First-principles data

When Zn3SeTe2 (space group Cc) is calculated with vdW-DF3-opt2 (remark: doubtful: it includes the strain energy of another functional's geometry), the E_f is -0.5 eV atom⁻¹. When C26H10F4S4 (space group P2_1/c) (at p = 2 GPa) is calculated with rVV10, the V/N is 10 Å^3/atom. When C26H10F4S4 (P21/c) at ambient pressure is measured, the volume is 11.46 Å³/atom (113 K, diffraction). When Tl2Li2SeTe (space group P4mm) (same cell size and shape as K2Li2SeTe) is calculated with vdW-DF3-opt1, the calculated electronic band gap is 0.8 eV. We ran HSE06 on Pb6SSeTe4 (space group Cm) and found that its E_f is -0.5 eV atom⁻¹. When VTe (space group Cmcm) (-1.2% uniaxial strain along [100]) is calculated with HSE06, the largest on-site spin moment is 2.436 μB. We ran r2SCAN-L on MoAs2 (space group Cmc2_1) ((001) plane strained biaxially by -2%) and found that its V/N is 17 Å^3/atom. In the lab, unstrained MoAs2 (C2) shows a volume of 16.77 Å³/atom (diffraction). When Ca2BiNbO6 (space group C2/m) is calculated with WC, the V/N is 14 Å^3/atom. When Cd2Hg2SeTe3 (space group P3m1) is calculated with Stillinger-Weber (force field), the Hill shear modulus is 18.05 GPa, the Young's modulus (Voigt–Reuss–Hill average) is 47.69 GPa, the C11 is 70.42 GPa, the C12 is 33.69 GPa, the C13 is 29.86 GPa and the C33 is 72.47 GPa. When CdHgZn8Se6Te4 (space group C2) is calculated with LDA, the calculated smallest direct gap is 0.364 eV. We ran PET-MAD-S 1.6 (machine-learned potential) on MgZnO2 (space group C2/m) ((001) plane strained biaxially by -1.5%) and found that its E(ε) − E(0) is 4.988 meV/atom and its average in-plane stress (tensile positive) is -5.718 GPa. We ran PBEsol on Cu2TeS (space group Cmc2_1) and found that its bulk modulus K is 59 GPa. When BAl3P3As (space group P3m1) is calculated with PBEsol (remark: without LO-TO splitting), the highest Γ-point phonon frequency is 684 cm⁻¹. When BaSr2Li4 (space group Immm) is calculated with PET-OMat-S (machine-learned potential), the Hill shear modulus is 5.32 GPa, the Young's modulus (Voigt–Reuss–Hill average) is 13.66 GPa, the VRH Poisson's ratio is 0.284, the longitudinal wave velocity of the polycrystalline aggregate is 2.890 km/s, the polycrystalline transverse sound velocity is 1.587 km/s and the Debye temperature Θ_D from the average sound velocity is 156.3 K. We ran SCAN+rVV10 on Hf4InGa (space group Cmmm) (-1.2% uniaxial strain along [010]) and found that its DOS within ~0.2 eV of E_F is 0.394 states/eV per atom. When CaLaNi2Pb2 (space group P-3m1) is calculated with r2SCAN, the DOS within ~0.2 eV of E_F is 0.779 states/eV per atom. When NbSn2S6 (space group P-31m) is calculated with r2SCAN+rVV10, the E_f is -0.7 eV atom⁻¹. When Mg4Zn3O7 (space group R3m) is calculated with PBEsol, the V/N is 10 Å^3/atom. When FeWO4Cl (space group Pmmn) (90° spiral magnetic order) is calculated with rev-vdW-DF2, the largest on-site spin moment is 3.886 μB and the total energy with respect to the ferromagnetically initialised state is -17.54 meV per Fe atom. When H4CrO2Cl2 (space group C2/m) (spins up-up-down) is calculated with WC, the largest on-site spin moment is 2.984 μB and the E − E(FM start) is -12.83 meV per Cr atom. We ran HSE06 on Pb4SnSTe4 (space group I4/mmm) (ε_[001] = -0.8%, uniaxial) and found that its unit-cell parameter a is 4.537 Å, its c-axis lattice parameter is 31.59 Å, its calculated density is 7.608 g/cm^3, its mean nearest-neighbour distance is 3.085 Å, its smallest first-neighbour distance of tin is 3.099 Å and its longest center-to-vertex distance in the Sn coordination polyhedron is 3.208 Å. We ran PBEsol on Ag2CuSnTe4 (space group C2) and found that its calculated electronic band gap is 0.0 eV. When CsLuTe2 (space group P6_3/mmc) is calculated with BEEF-vdW, the m_e* is 0.47 m₀. We ran PET-OMat-S (machine-learned potential) on Hf4FeCu3 (space group Pmmm) and found that its V/N is 17 Å^3/atom. When MgBeMn2Te4 (space group R3m) is calculated with PBEsol (remark: not the ground state), the lowest zone-center optical phonon frequency (negative if imaginary) is 25.33 cm⁻¹. When fluorite-type AmO2 (biaxially strained by +2.25% in the (001) plane, cell otherwise fixed) is calculated with PBEsol, the total magnetic moment per atom is 1.7 μB per atom. When zircon LuVO4 is calculated with PBEsol (remark: doubtful), the directional harmonic mean hole mass ⟨1/m_h*⟩⁻¹ is 6.739 m₀. When NbW2Mo4 (space group C2/m) (ε_[001] = +1.6%, uniaxial) is calculated with r2SCAN (remark: doubtful), the E(ε) − E(0) is 3.507 meV/atom. When Ca2SeF2 (space group P-3m1) is calculated with HSE06, the calculated density is 3.514 g/cm^3, the mean nearest-neighbour distance is 2.441 Å, the unit-cell parameter a is 4.016 Å, the c-axis lattice parameter is 6.669 Å and the average of the 6 shortest interatomic distances from the Se site is 2.922 Å. When PdPb (space group Cmcm) is calculated with HSE06, the calculated electronic band gap is 0.0 eV. When In3AlGaPAs4 (space group C2) is calculated with PBEsol, the V/N is 25 Å^3/atom. We ran r2SCAN+D3(BJ) on MgGeO3 (space group P4mm) (remark: doubtful) and found that its directional harmonic mean hole mass ⟨1/m_h*⟩⁻¹ is 1.207 m₀. When MoIrAu (space group P2_1/m) is calculated with r2SCAN+rVV10, the calculated electronic band gap is 0.0 eV.